crystal & space group & theory & remark & magnetic moment [Bohr magnetons per atom] & expt. \\
\hline
Ge2Te3 & C2/c, no. 15 & r2SCAN+rVV10 & - & 0.00 & - \\
Gd2BeSi3 & Fmmm, no. 69 & DFT (r2SCAN) & - & 0.00 & - \\
Tm7Ta8MnC16 & P-1, no. 2 & DFT (r2SCAN) & 4f moments left out; the magnetic order is undecided & 0.00 & - \\
Na6ScNb3Si6O24 & P1, no. 1 & DFT (r2SCAN) & - & 0.00 & - \\
GaSn6Te8 & R-3, no. 148 & r2SCAN+rVV10 & - & 0.00 & - \\
MnAl2Si & P63/mmc, no. 194 & r2SCAN+rVV10 & - & 0.00 & - \\
Bi7GaGe8Te20 & P3m1, no. 156 & r2SCAN+D4 & - & 0.00 & - \\
Zr4MoC5 & R-3m, no. 166 & DFT-PBEsol & - & 0.00 & - \\
MgRuO4 & Cmcm & DFT (r2SCAN) & - & 0.00 & - \\
ErMn2Ge2 & I4/mmm & vdW-DF-cx & 4f moments left out & 0.00 & - \\
ScHfGe4 & Amm2 & DFT (r2SCAN) & - & 0.00 & - \\
beta′-AgZn & - & revTPSS & - & 0.00 & - \\
NaLaTi2O6 & R3, no. 146 & hybrid DFT (HSE06) & - & 0.00 & - \\
GdPd5 & Cmmm & DFT (r2SCAN) & the magnetic order is undecided & 1.17 & - \\
Bi7V8ReO32 & P1 & DFT (r2SCAN) & the magnetic order is undecided & 0.08 & - \\
LaAuZnAs2 & P3m1, no. 156 & DFT (r2SCAN) & - & 0.00 & - \\
NaBe7Sn8As16 & I-4, no. 82 & DFT (r2SCAN) & - & 0.00 & - \\
Mg2InSbN4 & Pc, no. 7 & r2SCAN+rVV10 & - & 0.00 & - \\
SmMn6Sn6 & P6/mmm, no. 191 & DFT (r2SCAN) & 4f moments left out; the magnetic order is undecided & 1.64 & SmMn6Sn6 (Immm): saturation moment per atom = 1 μB (2 K, magnetization isotherms) \\
NiSeO3 & Pnma, no. 62 & r2SCAN+U & - & 0.00 & - \\
DyIr6B4 & P6/mmm, no. 191 & DFT (r2SCAN) & 4f moments left out & 0.00 & - \\
YSI & Pmmn & optB86b-vdW & - & 0.00 & - \\
MnSn2I6 & C2/m, no. 12 & optB88-vdW & - & 0.00 & - \\
YSc3O6 & Ia-3, no. 206 & HSEsol & - & 0.00 & - \\